Computed values

Q: What does SevenNet-0 (machine-learned potential) give for B2 ScAl (space group No. 221)?
A: The atomic volume is 19.4 Å^3/atom.

Q: What does SCAN give for CuAu-I ordered InGaAs<sub>2</sub> (+1.5% biaxial strain in the (001) plane)?
A: The atomic volume is 25.8 Å^3/atom.

Experiment gives BiI (C2/m) a volume of 39.78 Å³/atom (diffraction).
Task: estimate the r2SCAN+D3(BJ) result for β-BiI.
Answer: atomic volume 40.9 Å^3/atom

Q: What does EAM (force field) give for Co2PdNi2 (space group R-3m) (at 10 GPa)?
A: The atomic volume is 11.4 Å^3/atom.

Task: estimate the DFT (PBEsol) result for gamma-TiAl (space group No. 123).
Answer: atomic volume 15.8 Å^3/atom

Q: What does DFT (LDA) give for C1 O8 Si2 Sn1 (space group No. 47)?
A: The atomic volume is 8.6 Å^3/atom.

Q: What does rigid-ion Morse (force field) give for ZrTi3O8 (space group C222) (+1.5% uniaxial strain along [001])?
A: The atomic volume is 12.2 Å^3/atom.

Q: What does rev-vdW-DF2 give for PbWSe4 (space group P2/m)?
A: The atomic volume is 24.6 Å^3/atom.

Q: What does PET-OMat-S (machine-learned potential) give for Pd1 Pt1 Te2 (space group No. 164)?
A: The atomic volume is 22.2 Å^3/atom.

Q: What does DFT (PBE) give for LaTiO2Te (space group P4/mmm)?
A: The atomic volume is 18.9 Å^3/atom.

Q: What does Stillinger-Weber (force field) give for S1 Se1 Zn2 (space group No. 156) (-1.5% uniaxial strain along [0001])?
A: The atomic volume is 21.3 Å^3/atom.

Q: What does PET-OMat-S (machine-learned potential) give for cubic Mg<sub>2</sub>Ge?
A: The atomic volume is 22.0 Å^3/atom.

Q: What does MACE-MPA-0+D3(BJ) (machine-learned potential) give for Cd1 Se2 Zn1 (space group No. 186)?
A: The atomic volume is 25.7 Å^3/atom.

Q: What does DFT (PBE) give for Cl4 Cs3 Rb1 (space group No. 65) (+1% uniaxial strain along [010])?
A: The atomic volume is 36.0 Å^3/atom.

Task: estimate the DFT (r2SCAN) result for Ba3 O9 Ti2 Zr1 (space group No. 25).
Answer: atomic volume 13.7 Å^3/atom

Experimentally, Ge1 Se1 (Pnma) has a volume of 22.57 Å³/atom (diffraction).
Q: What does rev-vdW-DF2 give for Ge1 Se1 (space group No. 186)?
A: The atomic volume is 28.6 Å^3/atom.

In the lab, PdSn4 (Ccce) shows a volume of 23.55 Å³/atom (diffraction).
Task: estimate the DFT (PBE) result for PdSn4 (space group Ccce).
Answer: atomic volume 25.0 Å^3/atom

Task: estimate the DFT (LDA) result for Al1 Ga2 In1 N3 P1 (space group No. 6).
Answer: atomic volume 13.9 Å^3/atom

In the lab, SiO2 (P3121) shows a volume of 12.58 Å³/atom (diffraction).
Q: What does MACE-MPA-0+D3(BJ) (machine-learned potential) give for beta-cristobalite SiO2 (space group I-42d)?
A: The atomic volume is 14.8 Å^3/atom.

Task: estimate the DFT (PBE) result for CoPtNi6Si4 (space group Pm) (+1.6% uniaxial strain along [010]).
Answer: atomic volume 11.6 Å^3/atom

Task: estimate the rigid-ion Morse (force field) result for Mg1 O2 Zn1 (space group No. 15).
Answer: atomic volume 9.3 Å^3/atom

Q: What does vdW-DF-cx give for NiSBr (space group Pmmn)?
A: The atomic volume is 19.0 Å^3/atom.

Task: estimate the CHGNet 0.3.0 (machine-learned potential) result for O6 Sn1 Sr2 Zr1 (space group No. 123).
Answer: atomic volume 14.4 Å^3/atom

Q: What does DFT (PBE) give for cubic SrHfO<sub>3</sub> (space group No. 221)?
A: The atomic volume is 14.1 Å^3/atom.